First-principles data

[MACE-MPA-0 (machine-learned potential)] C2 Si1 Ti1 (P6₃mc): E_form = -0.12 eV/atom
[r²SCAN] niccolite (nickel arsenide), under 2.5 GPa pressure: mean density of states in a window of roughly ±0.2 eV centred on E_F = 0.515 states/eV per atom, average v_F = 5.766 10⁵ m/s
[GGA-PBE] C1 In2 S1 (R-3m): Fermi-level density of states = 0.245 states/eV per atom, average v_F = 5.886 10⁵ m/s
[GGA-PBEsol] ordered Mg₀.₅Zn₀.₅O (R-3m), under biaxial strain of -3% in the (0001) plane: strain perpendicular to the (0001) plane = 1.892 %
[GGA-PBEsol] Si2 Ta1 Ti1 (Pmmm), in the ZrTiSi₂ lattice (remark: without LO-TO splitting): highest phonon wavenumber at q = 0 (without LO–TO splitting) = 330 cm^-1
[r²SCAN] ordered Cd₀.₅Zn₀.₅Te (P-4m2) (remark: without LO-TO splitting): highest phonon wavenumber at q = 0 (without LO–TO splitting) = 168 cm^-1
[rev-vdW-DF2] Mo1 S3 Se1 Ta1 (P3m1), uniaxial strain ε = -2% along [1-100]: cell parameter a = 3.233 Å, unit-cell edge length c = 12.47 Å, mass per unit volume = 6.564 g/cm^3, nearest-neighbor distance averaged over all atoms = 2.449 Å, shortest bond length from Ta to its first coordination sphere = 2.435 Å, maximum distance from Ta to its first-shell neighbors = 2.588 Å
[GGA-PBEsol] Ni6 Pd1 Pt1 (P4/mmm): E_form = -0.02 eV/atom
[PBE+D3(BJ)] Cd6 S3 Se1 Te2 (P3m1): calculated bandgap = 0.00 eV
[GFN1-xTB (tight binding)] Nb1 S8 W3 (P6₃/mmc): calculated bandgap = 0.00 eV
[rev-vdW-DF2] WMo3SeTe7 (Pm): mean density of states in a window of roughly ±0.4 eV centred on E_F = 0.339 states/eV per atom
[RPBE] F4 Ni3 O2 (Pmn2₁) (remark: not the ground state): calculated bandgap = 0.00 eV
[SevenNet-0 (machine-learned potential)] InAlO3 (P63/mmc): E_form = -2.31 eV/atom
[PET-OMat-S (machine-learned potential)] PtNiGeSi (P4mm): bulk modulus K = 149 GPa
[GFN1-xTB (tight binding)] Al6 As1 P5 (P3m1), +2% equibiaxial strain in (0001), other strain components zero: strain energy = 8.132 meV atom⁻¹, average in-plane normal stress (+ tensile, − compressive) = 2.880 GPa
[GW (G0W0@PBE)] aluminum nitride (P6₃/mmc): calculated bandgap = 3.05 eV [expt.: AlN (wurtzite, P63mc): band gap 6.2 eV (298 K)]
[MACE-MPA-0 (machine-learned potential)] Cd1 Mg1 O4 Zn2 (P3m1): volume = 13.4 A^3/atom
[r²SCAN] Mg4SSeTe2 (P-42m): calculated bandgap = 2.30 eV
[SevenNet-0 (machine-learned potential)] SnSi7C8 (Cm): volume = 11.2 A^3/atom
[r²SCAN] Sb2 Sn2 Sr1 (P-3m1): mean density of states in a window of roughly ±0.2 eV centred on E_F = 0.497 states/eV per atom
[PBE+U] K3CrF7 (P4/mbm): maximum local spin moment = 2.000 μ_B
[PBE+D3(BJ)] Se1 Te1 W1 (P6₃mc), under biaxial strain of -1.5% in the (0001) plane: strain perpendicular to the (0001) plane = 0.625 %
[GGA-PBEsol] nickel dioxide, two-dimensional structure, in-plane ε_xx = ε_yy = -1.5%: strain energy = 6.240 meV atom⁻¹, average in-plane stress σ_2D (+ tensile, − compressive) = -2.956 N/m
[HSE] Br2 N2 Sr2 Ti1 (I4/mmm), under 15 GPa pressure: calculated bandgap = 1.08 eV
[GGA-PBEsol] AlBP2 (R3m): elastic stiffness c33 = 282.9 GPa, elastic stiffness c44 = 60.53 GPa, ν (Hill average) = 0.228, empirical-model Hv = 10.83 GPa, isotropic aggregate V_P = 8.822 km s⁻¹, v_t (polycrystal) = 5.237 km s⁻¹
[GGA-PBE] Mg4 S1 Se2 Te1 (Pmm2) (remark: doubtful: it includes the strain energy of another functional's geometry): E_form = -1.18 eV/atom
[PET-OMat-S (machine-learned potential)] Co1 Fe1 Mn1 Ni9 (P4mm): bulk modulus K = 175 GPa
[LDA] Ag1 In1 S1 Se1 (R3m): calculated bandgap = 0.00 eV
[MACE-MPA-0 (machine-learned potential)] Ag1 La1 O3 (Pm-3m): E_form = -1.62 eV/atom
[SevenNet-0 (machine-learned potential)] B1 Ga1 Sb2 (P3m1): volume = 23.0 A^3/atom
[PET-MAD-S 1.6+D3(BJ) (machine-learned potential)] tellurium-I, under biaxial strain of +0.8% in the (0001) plane: volume = 35.2 A^3/atom [expt.: unstrained Te (P3121): volume 33.94 Å³/atom (diffraction)]
[r²SCAN] Ge1 Si11 (C2), +1.5% [100]/[010] shear strain (remark: doubtful): electron effective mass = 0.38 mₑ